crystal, space group, case, theory, remark, V/N [Å^3/atom], measured
InGaSSe, P3m1, -1.5% biaxial strain in the (0001) plane, rev-vdW-DF2, -, 25.2, -
GaCoMnNb, "F-43m, no. 216", -, r2SCAN, -, 12.9, -
SnSi5, "P3m1, no. 156", ε_biax = -1.5% in the (0001) plane, SCAN, -, 21.6, -
Ga5In2P3As4, "R3m, no. 160", -, SCAN+rVV10, -, 23.0, -
Ru3Ti2Y, "P4/mmm, no. 123", -, PET-OMat-S (machine-learned potential), -, 16.2, -
wurtzite ZnS, P63mc, -, r2SCAN, -, 19.6, volume = 19.81 Å³/atom (diffraction)
ordered Zn2Sn0.5Si0.5O4, "I-4, no. 82", -, AM05, -, 12.3, -
LiAuAs2, C2/m, -, SevenNet-0 (machine-learned potential), -, 22.3, -
Ag2ZnIn, R3m, -, WC, -, 18.7, -
CoMo, "P4/mmm, no. 123", -, r2SCAN, -, 12.7, -
CdScAsS, R3m, -, AM05, -, 26.5, -
CaScAu2Pb2, P-3m1, -, LDA, doubtful: it relaxed to a cell whose proportions differ from the given one's by over 8%, 22.5, -
ordered Zn0.5Cd0.5Se, "P3m1, no. 156", 1/1 SL, r2SCAN+D4, -, 25.4, -
GdCsO2, "P6_3/mmc, no. 194", -, MACE-MPA-0 (machine-learned potential), -, 19.4, -
cubic InN, -, pressure: 7.5 GPa, AM05, -, 14.8, InN (P63mc) at ambient pressure: volume = 15.39 Å³/atom (diffraction)
Sn2Pb3ZnTe6, "C2/m, no. 12", -, PET-OMAD-S (machine-learned potential), -, 30.7, -
CaLi2I4, "C2/m, no. 12", -, HSE06, -, 37.4, -
Cu3Fe3Sb2As, "P-6, no. 174", -, PBEsol, not the ground state, 15.4, -
PdSr3Ba, "Pm-3m, no. 221", -, SCAN+rVV10, -, 45.6, -
Mg2BaN2, "P-3m1, no. 164", pressure: 6 GPa, PBEsol, -, 14.6, -
Ta2TiBaO8, "C2/m, no. 12", -, PBEsol, -, 16.5, -
BiAlO3, "C2/m, no. 12", -, SevenNet-0 (machine-learned potential), -, 12.5, -
Rh2Ir, "I4/mmm, no. 139", -, HSE06, -, 13.7, -
Ti2CuB2, P4/mbm, -, r2SCAN, -, 10.7, -